Task: estimate the WC result for a face-centered cubic Ti(110) slab (10.0-Å-thick slab).
Answer: specific surface energy 2.23 J/m2
In experiments on Ti (P63/mmc), the mean surface energy is 1.7 J/m².

Q: What does MACE-MPA-0 (machine-learned potential) give for hexagonal GeO2?
A: The cell volume per atom is 14.4 Å^3/atom.
Experiment gives GeO2 (P3221) a volume of 13.53 Å³/atom (diffraction).

Task: estimate the DFT-LDA result for Fe3Co in R-3m.
Answer: length of lattice vector a 7.790 Å and c-axis lattice parameter 2.395 Å

Task: estimate the r²SCAN result for a TaNiB2(001) slab in Pnma (12.2-Å-thick slab).
Answer: average nearest-neighbor distance 1.988 Å, extent of the slab's atomic coordinates along the surface normal 10.83 Å and smallest interatomic separation 1.701 Å

Q: What does r²SCAN give for a film, in (11-20) orientation, of CrNbC2 (≈7-Å-thick layer, indices in the ordered crystal's lattice basis) (remark: doubtful)?
A: The vacuum work function is 3.84 eV.

Task: estimate the GGA-PBEsol result for Mo_Ta in Ta3VZr4C4N4 in P3m1 (on 1 of 6 sublattice sites).
Answer: near-Fermi-level density of states (DOS, window half-width ≈ 0.4 eV) 0.604 states/eV per atom

Q: What does DFT-LDA give for the (11-20) surface of CuPt-ordered InAlP2 in R3m (8.0 Å film)?
A: The ionization energy is 5.71 eV.

Q: What does Stillinger-Weber (force field) give for ordered Cd0.25Zn0.75Se in Cm?
A: The cell volume per atom is 23.9 Å^3/atom.

Task: estimate the r²SCAN result for BaNiS2 in P4/nmm.
Answer: near-Fermi-level density of states (DOS, window half-width ≈ 0.4 eV) 0.511 states/eV per atom

Task: estimate the GGA-PBE result for P_O in Ba2CuO2Se in P4/mmm (on 1 of 8 sublattice sites).
Answer: length of lattice vector a 4.135 Å, c-axis lattice parameter 7.697 Å, average distance from the dopant site to its 2 nearest neighbors 2.155 Å and lattice volume change on a per-atom basis 4.144 %

Q: What does PET-MAD-S 1.6 (machine-learned potential) give for Mg2CuAuF6 in Fm-3m?
A: The bulk modulus B_0 is 96 GPa.

Task: estimate the GGA-PBEsol result for a B2 FeAl(110) slab (8.3-Å-thick slab).
Answer: near-Fermi-level density of states (DOS, window half-width ≈ 0.2 eV) 0.938 states/eV per atom, spin polarization near E_F -58.76 % and highest spin moment of any atom 1.948 Bohr magnetons

Task: estimate the r²SCAN result for Ni3Au2Ag3Sn4 in P2/m.
Answer: near-Fermi-level density of states (DOS, window half-width ≈ 0.4 eV) 0.368 states/eV per atom

Task: estimate the r²SCAN result for ordered InTe0.5Se0.5 in R3m (remark: doubtful: it includes the strain energy of another functional's geometry).
Answer: formation enthalpy -0.55 eV per atom

Task: estimate the HSE06@PBE result for alpha-Ga2O3.
Answer: calculated band gap E_g 4.45 eV
As measured, it has a band gap of 5.1 eV (α, corundum).

Q: What does rev-vdW-DF2 give for In substituting for W (site 3 of 3) in TaW3S8 in Pmm2 (1 in 6)?
A: The near-Fermi-level density of states (DOS, window half-width ≈ 0.4 eV) is 0.495 states/eV per atom.